First-principles data

simple cubic arsenic by r²SCAN+D3(BJ) → mean atomic volume 19.4 Å³ per atom [experiment: As (R-3m): volume 21.53 Å³/atom (diffraction)]
CdMn2GeO6 (P-3m1) by PET-OMat-S (machine-learned potential) (remark: doubtful: it relaxed to a cell whose proportions differ from the given one's by over 8%; without LO-TO splitting) → highest phonon wavenumber at q = 0 (without LO–TO splitting) 736 cm^-1